Q: What does HSE06 give for a sheet of TiO2?
A: The theoretical minimum vertical band gap is 4.461 eV.

Task: estimate the LDA result for trigonal MgGe2HfO5 (P3m1, trigonal).
Answer: theoretical minimum vertical band gap 0.979 eV

Q: What does HSE06@PBE give for trigonal MgZn2S2Se (P3m1, trigonal) (under biaxial strain of -3% in the (0001) plane)?
A: The theoretical minimum vertical band gap is 2.588 eV.

Measurements on BN (hexagonal (h-BN), P63/mmc) find a smallest direct gap of 6.45 eV (film, doped, 300 K, photocurrent excitation spectroscopy).
Task: estimate the GLLB-SC result for h-BN (ε = +1.6% along [11-20], all other strain components zero).
Answer: theoretical minimum vertical band gap 6.293 eV

Q: What does B3LYP give for trigonal Sn2GeTe3 (P-3m1, trigonal)?
A: The theoretical minimum vertical band gap is 0.782 eV.

Q: What does HSE06@PBE give for monoclinic YInN2 (P2_1/m, monoclinic) ((010)-plane biaxial strain: +3%, cell clamped out of plane)?
A: The theoretical minimum vertical band gap is 1.162 eV.

As measured, unstrained AlP (F-43m) has a smallest direct gap of 3.62 eV (experimental value from Madelung's handbook).
Q: What does r2SCAN give for zincblende AlP (F-43m, cubic) (ε = +1.6% along [110], all other strain components zero)?
A: The theoretical minimum vertical band gap is 3.692 eV.

Q: What does HSE06@PBE give for rhombohedral CdZnSeTe (R3m, rhombohedral)?
A: The theoretical minimum vertical band gap is 1.389 eV.

In experiments on unstrained YTaO4 (C2/c), the optical gap is 5.0 eV (single crystal, absorption edge from Tauc plots of polarized transmittance).
Q: What does HSE06@PBE give for M'-YTaO4 (P2/c) (+6.75% shear strain between [010] and [100])?
A: The theoretical minimum vertical band gap is 6.224 eV.

Task: estimate the HSE06@PBE result for monoclinic HfZrO4 (Pc, monoclinic) (under biaxial strain of -0.5% in the (001) plane).
Answer: theoretical minimum vertical band gap 6.244 eV

Task: estimate the HSE06 result for hexagonal HfSiC2 (P6_3mc, hexagonal).
Answer: theoretical minimum vertical band gap 1.712 eV

Task: estimate the PBE result for rhombohedral CO2 (R32, rhombohedral).
Answer: theoretical minimum vertical band gap 6.112 eV